(110) tetragonal silver aluminium oxide surface (I-42d), 7.0 Å film | hybrid DFT (HSE06) | average nearest-neighbor distance ⟨d_NN⟩: 1.830 Å | z_max − z_min of the slab's atomic positions: 6.191 Å | smallest interatomic separation: 1.674 Å
MoSiC2 (P-4m2), neutral Mo vacancy, 32-atom cell | DFT (r2SCAN) | density of states within about 0.4 eV of the Fermi energy: 0.520 states/eV per atom
(101) rutile tungsten(IV) oxide surface, 7.1 Å film | DFT (PBEsol) | electron work function: 3.77 eV [expt.: WO2 (P21/c): work function 4.95 eV]
(100) tetragonal In2GaP2As surface (I-4m2), 8.2 Å film | DFT (r2SCAN) | ionisation energy: 5.23 eV
MnNiSn (F-43m), (110) surface, 10.2 Å film | hybrid DFT (HSE06) | electron work function: 4.30 eV
rhombohedral VCo2Si3 (R3m) | DFT (r2SCAN) | density of states within about 0.4 eV of the Fermi energy: 0.447 states/eV per atom
MgSc2Ge2 (P4/mbm), (101) surface, 12.0 Å film | DFT (PBEsol) | surface energy: 1.62 J/m²
(11-20) rhombohedral NiAg2Cu4 surface (R3m), 5.3 Å film | r2SCAN+rVV10 | electron work function: 4.36 eV
Cu4O3 (I41/amd), As substituting for O (site 2 of 2), 16.7% As | DFT (PBEsol) | c lattice constant: 10.02 Å | average distance from the dopant site to its 4 nearest neighbors: 2.269 Å | ΔV_atom/V_atom: 5.369 %
InGa3P2As2 (Cm) | BLYP+D3 | theoretical minimum direct band gap: 0.686 eV
WCo2Ni (I-4m2), (100) surface, 3.5 Å film | optPBE-vdW | density of states within about 0.2 eV of the Fermi energy: 1.734 states/eV per atom | electron spin polarization in an energy window around E_F: -42.45 % | maximum local spin moment: 1.534 μ_B
(10-10) trigonal NbFe3Ga2 surface (P-3m1), 7.1 Å film | hybrid DFT (HSE06) | magnetic moment: 1.09 μB/atom
monoclinic Cd2SnZn2Te5 (Cm), neutral Zn antisite on the Cd site (Zn_{Cd}), 30-atom cell | DFT (r2SCAN) | theoretical largest gap near E_F: 1.139 eV | theoretical energy separation between the highest filled and lowest empty states: 1.139 eV
MoPt2, (001)-oriented film, about 12 Å thick, with Ni for the outermost Pt | DFT (PBEsol) | density of states within about 0.2 eV of the Fermi energy: 1.042 states/eV per atom
Ag12Sn2BiSb (I4/mmm) | DFT (PBEsol) | density of states within about 0.4 eV of the Fermi energy: 0.278 states/eV per atom | mixing energy relative to Ag6SnSb and Ag6SnBi in the P4/mmm structure: 0.795 meV per atom
monoclinic Rh2In9 (P2_1/c), Pt substitutional on Rh (Pt_{Rh}), 1 in 8 | SOGGA (remark: doubtful: it includes the strain energy of another functional's geometry) | ΔE_sub: 0.06 eV
tetragonal Ru3GeSi2 (P4/mmm) | PET-MAD-S 1.6 (machine-learned potential) | isotropic shear modulus μ (Hill approximation): 121.6 GPa | isotropic Young's modulus in the Voigt–Reuss–Hill (VRH) scheme: 307.8 GPa | elastic constant C11: 435.0 GPa | elastic constant C12: 112.4 GPa | elastic constant C13: 112.5 GPa | elastic constant C33: 420.2 GPa
tetragonal WPt6Au (P4/mmm), neutral W antisite on the Au site (W_{Au}), 32-atom cell, from the pure elements | DFT (PBEsol) | ΔE_f: -0.33 eV
tetragonal LaCo2BP (I4mm), Y substitutional on La (Y_{La}), 1 in 5 | DFT-LDA | density of states within about 0.4 eV of the Fermi energy: 0.613 states/eV per atom
monoclinic Y4CoIrPd (P2/m) | PET-OMat-S (machine-learned potential) | speed of sound (shear waves, polycrystal): 1.959 km/s | Debye temperature (elastic): 231.8 K
monoclinic YGaO3 (C2/c), neutral Ga antisite on the Y site (Ga_{Y}) (site 1 of 2), 40-atom cell, from the pure elements | DFT (r2SCAN) | ΔE_f: 5.01 eV
GaAlGe, (110)-oriented film, about 11 Å thick (on the ordered crystal's own axes), with In for the outermost Al | WC | density of states within about 0.2 eV of the Fermi energy: 0.422 states/eV per atom
monoclinic ZrNbNiP (P2_1/m) | hybrid DFT (HSE06) | theoretical VBM–CBM gap: 0.00 eV
tetragonal HoRu2Si2 (I4/mmm) | PET-OMat-S (machine-learned potential) | average volume per atom: 16.6 Å3/atom [expt.: volume 16.37 Å³/atom (diffraction)]
CaCuAs (P-62m), (10-10) surface, 17.5 Å film | r2SCAN+D4 (remark: doubtful) | electron work function: 2.37 eV
BaCaZn2Ge2 (P-3m1), neutral Ca-on-Ba antisite, 24-atom cell | DFT (r2SCAN) | density of states within about 0.4 eV of the Fermi energy: 0.205 states/eV per atom
orthorhombic Sr3Pd4Sb4 (Pmmm), neutral Sb antisite on the Pd site (Sb_{Pd}) (site 2 of 3), 33-atom cell | DFT (r2SCAN) | average displacement of first-nearest-neighbor atoms away from the defect site: 0.280 Å | largest displacement magnitude among host-lattice atoms: 0.299 Å
TaIr, (101)-oriented film, about 11 Å thick ({210} on the underlying cubic axes), with Pd for the outermost Ir | LDA+SOC | electron work function: 4.85 eV
orthorhombic ZrI2Cl (Amm2) | HSE06+D3 | cell length a: 6.445 Å | cell parameter along the b axis: 12.57 Å | c lattice constant: 7.533 Å | mass per unit volume: 4.140 g/cm3 | average nearest-neighbor distance ⟨d_NN⟩: 2.718 Å | average distance d_avg from Cl to the 2 nearest atoms: 2.524 Å
rhombohedral Ni3Cu3S8 (R-3m), Au substitutional on Cu (Au_{Cu}) (6-fold site), 1 in 6 | optPBE-vdW | density of states within about 0.4 eV of the Fermi energy: 0.646 states/eV per atom
tetragonal Ni5GeSi (P4/mmm), Bi substitutional on Ge (Bi_{Ge}), 1 in 4 | hybrid DFT (HSE06) | density of states within about 0.4 eV of the Fermi energy: 0.199 states/eV per atom
(010) orthorhombic MgHg2S3 surface (Imm2), 12.3 Å film | revTPSS | ionisation energy: 6.03 eV